Computed values

When cubic GaAs is calculated with GFN1-xTB (tight binding), the H_V (empirical estimate) is 4.416 GPa, the polycrystalline longitudinal sound velocity is 4.362 km/s, the aggregate shear-wave velocity V_S is 2.421 km/s and the Debye temperature Θ_D from the average sound velocity is 278.1 K. When it is measured, the Knoop hardness is 7.35 GPa (Knoop microindentation), the longitudinal speed of sound is 5.15 km/s (acoustic velocity for backward Brillouin scattering), the transverse speed of sound is 3.35 km/s (300 K) and the Debye temperature is 344 K (cubic).